Measurements on In2Te3 (F-43m) find a static permittivity of 16 (298 K). r²SCAN and r²SCAN+rVV10 gives In₂Te₃ [I4₁md, no. 109] a static permittivity of 9.3. r²SCAN and r²SCAN+rVV10 gives PtSeS [P21/m] a static permittivity of 18.9. r2SCAN gives Dy₂SrS₄ [Pnma, no. 62] a static permittivity of 16.0. r2SCAN gives Mg₄B₆O₁₃ [I4̄3m, no. 217] a static permittivity of 6.8. r2SCAN predicts that CuErBaS₃ [Cmcm, no. 63] has a static permittivity of 14.2. r²SCAN and HSE06 predicts that MnCN₂ [R3̄m, no. 166] has a static permittivity of 11.4. In the lab, Ba(Tb0.5Nb0.5)O3 (alloy, perovskite) shows a static permittivity of 39 (ceramic, at microwave frequencies). r2SCAN gives Ba2TbNbO6 [I4/m] a static permittivity of 43.6. Experiment gives LaOCl (P4/nmm) a static permittivity of 10.8 (nanostructure, along c). r2SCAN gives matlockite-type LaOCl a static permittivity of 15.2.